matlockite-type BaFBr (No. 129) by GLLB-SC -> calculated band gap 8.5 eV; vs measured: optical gap = 7.6 eV (excitation spectrum threshold)
AuMoZrHf (No. 99) by r2SCAN meta-GGA -> resistivity times mean free path, ρλ (in the basal plane) 11.04 10⁻¹⁶ Ω m², resistivity times mean free path, ρλ (along c) 10.64 10⁻¹⁶ Ω m²
AgCd3NbTa5 (No. 38) by DFT (PBEsol) -> energy of formation 0.1 eV/atom
ordered V2Te0.5Se0.5 (No. 74) by r2SCAN+rVV10 -> density of states within about 0.4 eV of the Fermi level 0.778 states/eV per atom, energy of mixing from V2Se and V2Te in the P4/nmm structure -0.394 meV/atom
YBiO4 (P2/c) by DFT (PBEsol) -> elastic Debye temperature 347.6 K
FeMn2Ru6Nb3 (No. 71) by r2SCAN meta-GGA -> net moment 1.1 μB/atom
BiZrLaO6 (No. 149) by DFT-LDA -> mean electron mass 0.57 m_e
Hf2VCN2 (Imm2), on the lattice of Hf2TiCN2 by WC -> density of states within about 0.2 eV of the Fermi level 0.492 states/eV per atom